HSE06+D3 gives MnAuNbS<sub>4</sub> (P3m1) a V/N of 17.8 Å3/atom.
r²SCAN gives MnCo<sub>2</sub>Al<sub>3</sub> (P-3m1) a V/N of 12.3 Å3/atom.
r2SCAN+rVV10 predicts that HfTe<sub>2</sub>Se<sub>3</sub> (Cmcm) has a shear modulus of 15 GPa and an E of 38 GPa.
r2SCAN+D4 predicts that the (0001) surface of TiHg2 (P6/mmm) has a surface energy per unit area of 1.04 J m⁻².
r²SCAN gives FeCoGa (P-3m1) a compression modulus of 156 GPa.
r²SCAN gives Lu<sub>2</sub>B<sub>4</sub>O<sub>9</sub> (P-1) a net spin moment of 0.00 μB/atom.
r²SCAN gives Co<sub>3</sub>Ga (P6<sub>3</sub>/mmc) a ρ<sub>calc</sub> of 8.99 g cm⁻³, an E<sub>compound</sub> − E<sub>competing</sub> phases of 82 meV atom⁻¹, a cohesive energy of the solid of 4.27 eV atom⁻¹ and a Fermi-level density of states of 1.18 per eV per atom.
r2SCAN+rVV10 gives SnMoN (P-3) a net spin moment of 0.00 μB/atom.
linear response in PBEsol predicts that Nb<sub>3</sub>Pd (Pm-3n) has an electron-phonon interaction constant λ of 1.70.
r²SCAN gives NaBC<sub>2</sub>O<sub>6</sub> (C2) a V/N of 11.6 Å3/atom.
r²SCAN predicts that W<sub>3</sub>In (Pm-3n) has a V/N of 16.6 Å3/atom.
r²SCAN predicts that Cd<sub>6</sub>TcO<sub>8</sub> (Fm-3m) has a net spin moment of 0.00 μB/atom.
r2SCAN+U gives CuMn3O4 (C2/m) a ρ<sub>calc</sub> of 4.84 g cm⁻³ and an E<sub>compound</sub> − E<sub>competing</sub> phases of 102 meV atom⁻¹.
HSE06 gives Bi2MnTe4 (R-3m) a calculated min. direct gap of 1.19 eV. Measurements on Bi2MnTe4 (R-3m) find a band gap of 0.17 eV (single crystal, 30 K, infrared interband onset).
r²SCAN predicts that BaIr<sub>2</sub>O<sub>5</sub> (Imma) has a net spin moment of 0.08 μB/atom.
r2SCAN+U predicts that CuAlCrO<sub>4</sub> (C2/c) has a V/N of 9.8 Å3/atom.
r²SCAN predicts that Sc<sub>2</sub>CrFeC<sub>4</sub> (P-6m2) has a shear modulus of 125 GPa and an E of 305 GPa.
r2SCAN+U predicts that LaCu<sub>2</sub>O<sub>3</sub> (Cmmm) has a net spin moment of 0.00 μB/atom.
r2SCAN+rVV10 gives In2SiTe5 (P-1) (no spin) an E<sub>f</sub> of -0.24 eV atom⁻¹.
r2SCAN+rVV10 predicts that the (0001) Li<sub>3</sub>CaCuTe<sub>3</sub> surface (R3m) has a surface energy per unit area of 0.32 J m⁻².
r²SCAN predicts that the (10-12) surface of Ba3Sc4O9 (P-31c) has a surface energy per unit area of 1.12 J m⁻².
HSE06+D3 predicts that YSbSe4 (Pnma) has an E<sub>f</sub> of -1.05 eV atom⁻¹.
GW (G0W0 from r2SCAN) gives Cd4Nb2O9 (P-3c1) (start: r²SCAN) a calculated band gap of 4.02 eV.
r2SCAN+rVV10 gives FeSe (I-4m2) a maximum local magnetic moment of 3.21 Bohr magnetons, a μ<sub>0M</sub> of 0.00 T and a magnetic energy difference ΔE = E<sub>other</sub> − E<sub>FM</sub> (lowest-energy other order) of -288 meV per magnetic atom.